Simulation summary

Within GGA-PBE, scandium aluminate perovskite is found to have a lowest optical phonon frequency at Γ (imaginary shown as negative) of 141.0 1/cm, an average high-frequency dielectric constant of 4.448 and a directionally averaged long-wavelength refractive index of 2.109.

B2 CuPd (Pm-3m) ((001) biaxial strain, ε<sub>∥</sub> = +2%, ε<sub>⊥</sub> = 0) was studied in MEAM (force field), where its lowest optical phonon frequency at Γ (imaginary shown as negative) equals 155.0 1/cm.

β-tin nitride (P6<sub>3</sub>/m) was studied in PET-OMat-S (machine-learned potential), where its lowest optical phonon frequency at Γ (imaginary shown as negative) equals -150.0 1/cm.

Within PET-OMAD-S (machine-learned potential), HfTi7N8 (P2/m) is found to have a lowest optical phonon frequency at Γ (imaginary shown as negative) of 131.7 1/cm.

zinc silicate phase II was studied in GGA-PBEsol, where its lowest optical phonon frequency at Γ (imaginary shown as negative) equals 101.9 1/cm, its average high-frequency dielectric constant equals 3.471, its directionally averaged long-wavelength refractive index equals 1.863 and its double refraction (n<sub>e</sub> − n<sub>o</sub>) equals -0.023. Experimentally, Zn2SiO4 (rhombohedral, R-3) has a size of the birefringence of 0.02. Experimentally, Zn2SiO4 (willemite) has a refractive index of 1.691 (natural mineral).

Within PET-OMat-S (machine-learned potential), tetragonal Ni-Li-Ga compound Ni<sub>5</sub>Li<sub>4</sub>Ga (P4/m) is found to have a lowest optical phonon frequency at Γ (imaginary shown as negative) of 81.97 1/cm.

trigonal Ge<sub>2</sub>Sc<sub>2</sub>Te<sub>5</sub> (P-3m1) ((0001) in-plane biaxial strain of +1.2%) was studied in rVV10, where its lowest optical phonon frequency at Γ (imaginary shown as negative) equals -44.21 1/cm.

Within MACE-MPA-0 (machine-learned potential), half-Heusler HfCoBi (F-43m) is found to have a lowest optical phonon frequency at Γ (imaginary shown as negative) of 138.4 1/cm.

tetragonal Ba<sub>2</sub>ZnN<sub>2</sub> (barium zinc nitride) (I4/mmm) was studied in MACE-MPA-0 (machine-learned potential), where its lowest optical phonon frequency at Γ (imaginary shown as negative) equals 69.51 1/cm.

A freestanding sheet of IrO<sub>2</sub> (iridium oxide) (biaxially strained in plane by +1%) was studied in r2SCAN meta-GGA, where its lowest optical phonon frequency at Γ (imaginary shown as negative) equals 418.3 1/cm.

orthorhombic Ag-Co compound AgCo<sub>3</sub> (Pmmm) was studied in EAM (force field), where its lowest optical phonon frequency at Γ (imaginary shown as negative) equals 114.2 1/cm.

trigonal Cd<sub>2</sub>AsI (P3m1) (applied [0001]–[1-100] shear of +3%) was studied in PBE+D3(BJ), where its lowest optical phonon frequency at Γ (imaginary shown as negative) equals 25.67 1/cm.

Within GGA-PBEsol, rhombohedral Al<sub>4</sub>InN<sub>5</sub> (aluminum indium nitride) (R-3m) is found to have a lowest optical phonon frequency at Γ (imaginary shown as negative) of 118.0 1/cm, an average high-frequency dielectric constant of 6.028, a directionally averaged long-wavelength refractive index of 2.455 and a double refraction (n<sub>e</sub> − n<sub>o</sub>) of 0.055. In the lab, Al0.8In0.2N (alloy, P63mc) shows an electronic permittivity of 4.57 (film, in the basal plane, 300 K, spectroscopic ellipsometry) and a size of the birefringence of 0.068 (film, at 413 nm, optically positive, spectroscopic ellipsometry).

BiCuSeO (P4/nmm) (at 4 GPa) was studied in GGA-PBE, where its lowest optical phonon frequency at Γ (imaginary shown as negative) equals 56.41 1/cm.

Within GGA-PBE, tetragonal LaMgSi (lanthanum magnesium silicide) (I4<sub>1</sub>md) (remark: doubtful) is found to have a lowest optical phonon frequency at Γ (imaginary shown as negative) of 83.93 1/cm.

tetragonal MgScLuO<sub>4</sub> (magnesium scandium lutetium oxide) (I4mm) was studied in SevenNet-0 (machine-learned potential), where its lowest optical phonon frequency at Γ (imaginary shown as negative) equals -246.7 1/cm.

Within EAM (force field), WNi2Al (Fm-3m) is found to have a lowest optical phonon frequency at Γ (imaginary shown as negative) of 182.8 1/cm.

Within PET-OMAD-S (machine-learned potential), TiCuKN₂ (P4̄m2, #115) (+1% (001) biaxial strain) is found to have a lowest optical phonon frequency at Γ (imaginary shown as negative) of 82.80 1/cm.

Within GGA-PBEsol, trigonal SnO<sub>2</sub> (tin dioxide) (P3<sub>2</sub>21) is found to have a lowest optical phonon frequency at Γ (imaginary shown as negative) of 96.24 1/cm, an average high-frequency dielectric constant of 3.966 and a directionally averaged long-wavelength refractive index of 1.992. Experiment gives SnO2 (P42/mnm) a refractive index of 2.1. Experiment gives SnO2 (rutile, P42/mnm) an electronic permittivity of 4.

Within GGA-PBEsol, hexagonal lanthanum oxide is found to have a lowest optical phonon frequency at Γ (imaginary shown as negative) of 104.0 1/cm.

Within PET-OMat-S (machine-learned potential), cubic WO<sub>3</sub> (tungsten trioxide) (Pm-3m) ((110) in-plane biaxial strain of -0.8%) is found to have a lowest optical phonon frequency at Γ (imaginary shown as negative) of 47.30 1/cm.

Within PET-OMat-S (machine-learned potential), Ga2PAs (P-4m2) (on the lattice of In2PAs) is found to have a lowest optical phonon frequency at Γ (imaginary shown as negative) of 88.17 1/cm.

trigonal MgCdNF (P3m1) (at 6 gigapascals) was studied in GGA-PBEsol, where its lowest optical phonon frequency at Γ (imaginary shown as negative) equals 61.94 1/cm.

orthorhombic ZrNb<sub>2</sub>CN<sub>2</sub> (Immm) was studied in MACE-MPA-0 (machine-learned potential), where its lowest optical phonon frequency at Γ (imaginary shown as negative) equals 100.8 1/cm.